Calculated properties

* Cs2AgF4 in Cmce: HSE06 calculated energy band gap 2.66 eV [observed: Cs2AgF4 (phase not stated): optical gap 2.2 eV (optical absorption)]
* chalcopyrite SnZnP₂: LAK enthalpy of formation -0.30 eV per atom [observed: formation enthalpy -86.6 kJ/mol]
* InMnNi₂ in Fm3̄m: HSEsol lattice parameter a 6.041 Å [observed: a = 6.069 Å (cubic L2_1 austenite, powder, 300 K, XRD)]
* orthorhombic perovskite GaNdO₃: BLYP (remark: 4f levels left out) calculated minimum direct energy gap 3.19 eV [observed: smallest direct gap 6.29 eV (generalized ellipsometry)]
* Al₃U in Pm3̄m: PBE+D3 spin moment per U atom 1.98 Bohr magnetons
* hexagonal close-packed Ru: HSE06 lattice parameter a 2.683 Å, lattice parameter c 4.232 Å [observed: a = 2.71, c = 4.28 Å (hcp, 298 K)]
* rutile SnO₂: r2SCANh volume per atom 11.9 Å³/atom [observed: volume 11.92 Å³/atom (diffraction)]
* monoclinic WO3 in P21/c: optB86b-vdW lattice parameter a 7.450 Å, cell length b 7.405 Å, lattice parameter c 10.502 Å, angle β between lattice vectors a and c 133.65 ° [observed: a = 7.297, b = 7.528, c = 7.68 Å (monoclinic, powder, P21/n setting, XRD Rietveld refinement, on the paper's own axes)]
* CdTbCsSe₃ in Cmcm: revPBE+D3 volume per atom 30.9 Å³/atom [observed: volume 31.23 Å³/atom (153 K, diffraction)]
* Ag₂RbSbS₄ in P3₂21: PBE0 enthalpy of formation -0.49 eV per atom
* polydymite (Ni₃S₄): PBE0 lattice parameter a 9.614 Å [observed: a = 9.48 Å]
* CrB-type YSi: vdW-DF3-opt2 lattice parameter a 4.256 Å, cell length b 10.503 Å, lattice parameter c 3.823 Å [observed: a = 4.26, b = 10.53, c = 3.83 Å (orthorhombic Cmcm, 300 K, powder XRD, on the paper's own axes)]
* Si₂ON₂ in Cmc2₁: B3LYP calculated minimum direct energy gap 6.82 eV
* monoclinic ZrLi₂O₃ in C2/c: BEEF-vdW enthalpy of formation -2.77 eV per atom [observed: formation enthalpy -1760.2 kJ/mol (298.15 K)]
* LuLa₃Se₆ in Pnnm: rev-vdW-DF2 volume per atom 26.9 Å³/atom [observed: volume 26.68 Å³/atom (193 K, diffraction)]
* tetragonal scheelite VBiO₄: revPBE+D3 (remark: of the electrons alone, at long wavelengths) refractive index n 2.64, Δn 0.218 [observed: VBiO4 (phase not stated): refractive index 2.45 (single crystal, at 670 nm, mean refractive index)]